First-principles data

orthorhombic HfAgZn₁₄ [Amm2, No. 38], neutral vacancy on the zinc sublattice (V_Zn) (next to 14 Zn), 32-atom cell, from the pure elements
functional: PBEsol
E_f: 0.27 eV

tetragonal AgCuTl₂Cl₆ [I4/mmm, No. 139], lead-for-thallium substitution (Pb_Tl), 1 in 8
functional: r²SCAN
D(E) averaged from about 0.4 eV below to about 0.4 eV above EF: 0.272 states/eV per atom

monoclinic NiC₂N₂S₂ [C2/m, No. 12]
functional: rVV10
largest on-site spin moment: 1.342 μ_B
observed: ordered moment = 1.75 μB (for Ni, at 1.5 K, by neutron diffraction, on a powder)

orthorhombic Sn₅Ge₃O₈ [Pmm2, No. 25], lead-for-tin substitution (Pb_Sn) (site 4 of 5), 1 in 10
functional: r2SCAN+rVV10
unit-cell parameter a: 5.247 Å
unit cell dimension b: 5.253 Å
cell parameter along the c axis: 9.315 Å
average distance from the impurity site to the 4 nearest atoms: 2.344 Å
per-atom volume change ΔV/V0: 1.049 %

tetragonal CeCuOTe [P4/nmm, No. 129], (1 0 0) slab, 8.1 Å film
functional: SevenNet-l3i5 (machine-learned potential)
surface energy γ: 0.44 J m⁻²

tetragonal LaZr₈ [I4/mmm, No. 139], (0 0 1) slab, 4.5 Å film
functional: r²SCAN
remark: doubtful
D(E) averaged from about 0.2 eV below to about 0.2 eV above EF: 1.096 states/eV per atom

hexagonal Ni₃Zn₄ [P6₃/m, No. 176], neutral carbon interstitial (Cᵢ), 28-atom cell
functional: PBEsol
D(E) averaged from about 0.4 eV below to about 0.4 eV above EF: 0.480 states/eV per atom

TiTa4W5 [P4/mmm], (110) surface, 4.5 Å film
functional: r2SCAN+SOC
WF: 4.66 eV

Pd6AuSb2 [C2/m], (010) surface, 8.3 Å film
functional: mBEEF
remark: doubtful: it includes the strain energy of another functional's geometry
surface energy γ: 0.99 J m⁻²

monoclinic ZrTiTe₄ [C2/m, No. 12], 2D sheet, 2 layers
functional: r2SCAN+D3(BJ)
remark: doubtful
WF: 4.97 eV

rhombohedral Pb₂ZrSnO₆ [R3, No. 146]
functional: LDA
formation energy: -2.29 eV per atom

In3GaSb3As [Pm]
functional: PET-MAD-S 1.6 (machine-learned potential)
bulk modulus K: 40 GPa

rhombohedral Ba₂MgAu₆Si [R3̄m, No. 166]
functional: SevenNet-0 (machine-learned potential)
volume: 25.6 Å^3/atom

cubic Nb₃Cr₃C [Fd3̄m, No. 227], hafnium-for-niobium substitution (Hf_Nb), 1 in 12
functional: HSE06
remark: doubtful: the average over energy may be far from the value at the Fermi level itself, and can even change the other way
D(E) averaged from about 0.4 eV below to about 0.4 eV above EF: 0.383 states/eV per atom

Cd3ZnO4 [Pmn21], Sb substituting for Zn, 1 in 4
functional: PBEsol
unit-cell parameter a: 7.147 Å
unit cell dimension b: 6.174 Å
cell parameter along the c axis: 5.511 Å
average distance from the impurity site to the 4 nearest atoms: 2.085 Å
per-atom volume change ΔV/V0: 2.134 %

tetragonal CaLaCo₄As₄ [P4/mmm, No. 123], (1 0 1) slab, 14.8 Å film
functional: LDA
D(E) averaged from about 0.2 eV below to about 0.2 eV above EF: 0.657 states/eV per atom
DOS spin polarization near EF: 7.72 %
largest on-site spin moment: 0.754 μ_B